We ran r2SCAN on ZnTlAlSe3Te (P1) (-1.5% equibiaxial strain in (001), other strain components zero) (remark: without LO-TO splitting) and found that its ω_max(Γ) is 360 cm-1. We ran PBEsol on Ag2CdSnSe4 (I-42m) (+1.5% biaxial strain in the (110) plane) (remark: without LO-TO splitting) and found that its ω_max(Γ) is 218 cm-1. When Zr4NiSi (I422) is calculated with PBEsol (remark: without LO-TO splitting), the ω_max(Γ) is 344 cm-1. We ran PBEsol on TaCo2In (Fm-3m) (remark: without LO-TO splitting) and found that its ω_max(Γ) is 217 cm-1. When MgHfCu2 (P4/mmm) is calculated with PBEsol (remark: without LO-TO splitting), the ω_max(Γ) is 260 cm-1. We ran PBEsol on Mg3Pb4S7 (R-3m) (uniaxially strained by +1.5% along [0001]) (remark: without LO-TO splitting) and found that its ω_max(Γ) is 325 cm-1. When Ba2AuSb (Fm-3m) is calculated with PBEsol (remark: without LO-TO splitting), the ω_max(Γ) is 102 cm-1. When GaAl3SbAs3 (P3m1) is calculated with PBEsol (remark: without LO-TO splitting), the ω_max(Γ) is 365 cm-1. When InGa3P2As2 (R3m) ([0001]–[1-100] shear strain: +2.25%) is calculated with HSE06 (remark: without LO-TO splitting), the ω_max(Γ) is 368 cm-1. When CClN (Pmmn) (external pressure of 6 GPa) is calculated with r2SCAN+D3(BJ) (remark: without LO-TO splitting), the ω_max(Γ) is 2288 cm-1. When CClN (Pmmn) at ambient pressure is measured, the highest zone-centre phonon is 2210 cm⁻¹ (polycrystal, 78 K, Raman). We ran PET-OMAD-S (machine-learned potential) on In4GaP3Sb2 (R3m) ((11-20)-plane biaxial strain: -0.8%) (remark: without LO-TO splitting) and found that its ω_max(Γ) is 320 cm-1. When Ti2MoSb (P4/mmm) is calculated with PBEsol (remark: without LO-TO splitting), the ω_max(Γ) is 284 cm-1. When ZrSe2 (Pnma) is calculated with r2SCAN (remark: without LO-TO splitting), the ω_max(Γ) is 237 cm-1. When RhNiCu2 (Pmm2) is calculated with PBEsol (remark: without LO-TO splitting), the ω_max(Γ) is 263 cm-1. We ran PBEsol on beta-Sn (uniaxially strained by +0.5% along [100]) (remark: without LO-TO splitting) and found that its ω_max(Γ) is 134 cm-1. Measurements on Sn (β-Sn, I41/amd) find a highest zone-centre phonon of 126.6 cm⁻¹ (Γ5 mode, zero-pressure value of fit to pressure data, Raman spectroscopy). When InAl3P3As (Pmm2) (external pressure of 3 GPa) is calculated with r2SCAN (remark: without LO-TO splitting), the ω_max(Γ) is 464 cm-1. When CaO (uniaxially strained by +3% along [110], zero transverse strain) is calculated with PET-OMat-S+D3(BJ) (machine-learned potential) (remark: without LO-TO splitting), the ω_max(Γ) is 282 cm-1. Experimentally, unstrained CaO (Fm-3m) has a highest zone-centre phonon of 311 cm⁻¹. When Rb4Sr4AsPBi2 (I4mm) is calculated with MACE-MPA-0+D3(BJ) (machine-learned potential) (remark: without LO-TO splitting), the ω_max(Γ) is 180 cm-1. We ran HSE06 on AgFeS2 (I-4) (remark: without LO-TO splitting) and found that its ω_max(Γ) is 360 cm-1. When Ag5Al (P4/mmm) is calculated with r2SCAN (remark: without LO-TO splitting), the ω_max(Γ) is 243 cm-1. When MgCd2Sn2Se5 (R3m) is calculated with PBEsol (remark: without LO-TO splitting), the ω_max(Γ) is 242 cm-1. When Sn2GeSi5 (P3m1) is calculated with GFN1-xTB (tight binding) (remark: without LO-TO splitting), the ω_max(Γ) is 408 cm-1. We ran HSE06 on NaBiF4 (I4_1/amd) (remark: without LO-TO splitting) and found that its ω_max(Γ) is 440 cm-1. We ran HISS on LaRh2Si2N (I4/mmm) ((100)-plane biaxial strain: +4.5%) (remark: without LO-TO splitting) and found that its ω_max(Γ) is 840 cm-1.